Computed values

Crystal	Space group	Functional	Result	expt.
BaO2Sr	R-3m	r2SCAN	average linear thermal expansivity at T = 300 K 13.8 ×10⁻⁶ K⁻¹; mean CLTE, 300 K to 1000 K 14.5 ×10⁻⁶ K⁻¹; mean linear CTE at 300 K (full QHA) 14.9 ×10⁻⁶ K⁻¹; mean Gruneisen coefficient γ(300 K) 1.70; (∂P/∂T)_V at 300 K 3.4 MPa/K; ZPE-induced relative change in equilibrium volume 0.58 % of volume	-
Hf3Te2	I4/mmm	r²SCAN+rVV10	average linear thermal expansivity at T = 300 K 10.1 ×10⁻⁶ K⁻¹; mean CLTE, 300 K to 1000 K 10.4 ×10⁻⁶ K⁻¹; mean linear CTE at 300 K (full QHA) 10.9 ×10⁻⁶ K⁻¹; mean Gruneisen coefficient γ(300 K) 0.79; (∂P/∂T)_V at 300 K 1.3 MPa/K; ZPE-induced relative change in equilibrium volume 0.25 % of volume	-
AlGa3P4	I-42m	r2SCAN	average linear thermal expansivity at T = 300 K 4.9 ×10⁻⁶ K⁻¹; mean CLTE, 300 K to 1000 K 5.8 ×10⁻⁶ K⁻¹; mean linear CTE at 300 K (full QHA) 5.0 ×10⁻⁶ K⁻¹; mean Gruneisen coefficient γ(300 K) 0.73; (∂P/∂T)_V at 300 K 1.3 MPa/K; ZPE-induced relative change in equilibrium volume 0.47 % of volume	-
rock-salt ZrC	Fm-3m	r2SCAN	average linear thermal expansivity at T = 300 K 5.8 ×10⁻⁶ K⁻¹; mean CLTE, 300 K to 1000 K 6.9 ×10⁻⁶ K⁻¹; mean linear CTE at 300 K (full QHA) 6.0 ×10⁻⁶ K⁻¹; mean Gruneisen coefficient γ(300 K) 1.65; (∂P/∂T)_V at 300 K 4.0 MPa/K; ZPE-induced relative change in equilibrium volume 0.56 % of volume	linear thermal expansion coefficient 6.93 10⁻⁶/K (293 to 1273 K, push-rod dilatometry)
Mg2SeS	P3m1	r2SCAN	average linear thermal expansivity at T = 300 K 5.7 ×10⁻⁶ K⁻¹; mean CLTE, 300 K to 1000 K 6.6 ×10⁻⁶ K⁻¹; mean linear CTE at 300 K (full QHA) 5.8 ×10⁻⁶ K⁻¹; mean Gruneisen coefficient γ(300 K) 0.60; (∂P/∂T)_V at 300 K 0.90 MPa/K; ZPE-induced relative change in equilibrium volume 0.56 % of volume	-
CaLu2O4	Pnma	r2SCAN	average linear thermal expansivity at T = 300 K 11.3 ×10⁻⁶ K⁻¹; mean linear CTE at 300 K (full QHA) 11.7 ×10⁻⁶ K⁻¹; mean Gruneisen coefficient γ(300 K) 1.59; (∂P/∂T)_V at 300 K 4.1 MPa/K; ZPE-induced relative change in equilibrium volume 0.71 % of volume; volume V at T = 300 K 13.31 A^3/atom	volume 13.29 Å³/atom (diffraction)
YScO3	Pnma	r2SCAN	average linear thermal expansivity at T = 300 K 7.3 ×10⁻⁶ K⁻¹; mean CLTE, 300 K to 1000 K 8.6 ×10⁻⁶ K⁻¹; mean linear CTE at 300 K (full QHA) 7.6 ×10⁻⁶ K⁻¹; mean Gruneisen coefficient γ(300 K) 1.42; (∂P/∂T)_V at 300 K 3.8 MPa/K; ZPE-induced relative change in equilibrium volume 0.68 % of volume	-
Al3CZr5	P6_3/mcm	r2SCAN	average linear thermal expansivity at T = 300 K 6.8 ×10⁻⁶ K⁻¹; mean CLTE, 300 K to 1000 K 7.5 ×10⁻⁶ K⁻¹; mean linear CTE at 300 K (full QHA) 7.0 ×10⁻⁶ K⁻¹; electronic part of the thermal expansion 0.1 ×10⁻⁶ K⁻¹; mean Gruneisen coefficient γ(300 K) 1.09; (∂P/∂T)_V at 300 K 2.2 MPa/K	-
Mn5Si3-type Si3Y5	-	r2SCAN	average linear thermal expansivity at T = 300 K 9.4 ×10⁻⁶ K⁻¹; mean CLTE, 300 K to 1000 K 9.9 ×10⁻⁶ K⁻¹; mean linear CTE at 300 K (full QHA) 9.7 ×10⁻⁶ K⁻¹; electronic part of the thermal expansion 0.1 ×10⁻⁶ K⁻¹; mean Gruneisen coefficient γ(300 K) 1.30; (∂P/∂T)_V at 300 K 2.1 MPa/K	-
Ca2N8Si5	Cc	r2SCAN	average linear thermal expansivity at T = 300 K 2.5 ×10⁻⁶ K⁻¹; mean CLTE, 300 K to 1000 K 4.0 ×10⁻⁶ K⁻¹; mean linear CTE at 300 K (full QHA) 2.6 ×10⁻⁶ K⁻¹; mean Gruneisen coefficient γ(300 K) 0.63; (∂P/∂T)_V at 300 K 1.3 MPa/K; ZPE-induced relative change in equilibrium volume 0.71 % of volume	-
OI-hafnium oxide	-	r2SCAN	average linear thermal expansivity at T = 300 K 5.7 ×10⁻⁶ K⁻¹; mean CLTE, 300 K to 1000 K 6.9 ×10⁻⁶ K⁻¹; mean linear CTE at 300 K (full QHA) 5.9 ×10⁻⁶ K⁻¹; mean Gruneisen coefficient γ(300 K) 1.43; (∂P/∂T)_V at 300 K 4.1 MPa/K; ZPE-induced relative change in equilibrium volume 0.60 % of volume	HfO2 (P21/c): linear thermal expansion coefficient 5.27 10⁻⁶/K (295 K, compiled room-temperature measurements)
zinc-blende cadmium telluride	F-43m	r²SCAN+rVV10	average linear thermal expansivity at T = 300 K 4.4 ×10⁻⁶ K⁻¹; mean CLTE, 300 K to 1000 K 4.6 ×10⁻⁶ K⁻¹; mean linear CTE at 300 K (full QHA) 4.6 ×10⁻⁶ K⁻¹; mean Gruneisen coefficient γ(300 K) 0.48; (∂P/∂T)_V at 300 K 0.55 MPa/K; ZPE-induced relative change in equilibrium volume 0.26 % of volume	linear thermal expansion coefficient 4.9 10⁻⁶/K (zincblende, average), Grüneisen parameter -0.85 (zincblende, low-temperature limit, from thermal expansion)
ilmenite-type magnesium metagermanate	-	r2SCAN	average linear thermal expansivity at T = 300 K 7.4 ×10⁻⁶ K⁻¹; mean CLTE, 300 K to 1000 K 9.3 ×10⁻⁶ K⁻¹; mean linear CTE at 300 K (full QHA) 7.6 ×10⁻⁶ K⁻¹; mean Gruneisen coefficient γ(300 K) 1.33; (∂P/∂T)_V at 300 K 4.0 MPa/K; ZPE-induced relative change in equilibrium volume 0.92 % of volume	linear thermal expansion coefficient 7.77 10⁻⁶/K (333 K, X-ray powder diffraction)
L21-AlNi2Ti	-	r2SCAN	average linear thermal expansivity at T = 300 K 10.8 ×10⁻⁶ K⁻¹; mean CLTE, 300 K to 1000 K 11.6 ×10⁻⁶ K⁻¹; mean linear CTE at 300 K (full QHA) 11.4 ×10⁻⁶ K⁻¹; electronic part of the thermal expansion 0.1 ×10⁻⁶ K⁻¹; mean Gruneisen coefficient γ(300 K) 1.87; (∂P/∂T)_V at 300 K 5.7 MPa/K	-
alpha-zirconium	P6_3/mmc	r2SCAN	average linear thermal expansivity at T = 300 K 6.0 ×10⁻⁶ K⁻¹; mean CLTE, 300 K to 1000 K 6.3 ×10⁻⁶ K⁻¹; mean linear CTE at 300 K (full QHA) 6.2 ×10⁻⁶ K⁻¹; electronic part of the thermal expansion 0.1 ×10⁻⁶ K⁻¹; mean Gruneisen coefficient γ(300 K) 0.98; (∂P/∂T)_V at 300 K 1.7 MPa/K	linear thermal expansion coefficient 5.8 10⁻⁶/K (α (hexagonal)), Grüneisen parameter 0.771
Se3TeZn4	P-43m	r²SCAN+rVV10	average linear thermal expansivity at T = 300 K 7.8 ×10⁻⁶ K⁻¹; mean CLTE, 300 K to 1000 K 8.2 ×10⁻⁶ K⁻¹; mean linear CTE at 300 K (full QHA) 8.1 ×10⁻⁶ K⁻¹; mean Gruneisen coefficient γ(300 K) 0.88; (∂P/∂T)_V at 300 K 1.5 MPa/K; ZPE-induced relative change in equilibrium volume 0.39 % of volume	-